Simulation summary

Ga2SeS (P-3m1)
functional: PBE+D3(BJ)
remark: without LO-TO splitting
highest optical phonon frequency at Γ: 336 1/cm
experimental value: GaSe0.5S0.5 (alloy, layered hexagonal, P63/mmc): highest zone-centre phonon 340 cm⁻¹ (Raman spectroscopy)

IrCoRu2Si8 (R3m)
functional: SevenNet-l3i5 (machine-learned potential)
remark: without LO-TO splitting
highest optical phonon frequency at Γ: 431 1/cm

GeBi2Te4, two-dimensional structure, under an in-plane biaxial strain of -1.6%
functional: MACE-MPA-0 (machine-learned potential)
remark: without LO-TO splitting
highest optical phonon frequency at Γ: 195 1/cm

ordered AlSe0.5S0.5 (P-6m2)
functional: PBE+D3
remark: without LO-TO splitting
highest optical phonon frequency at Γ: 482 1/cm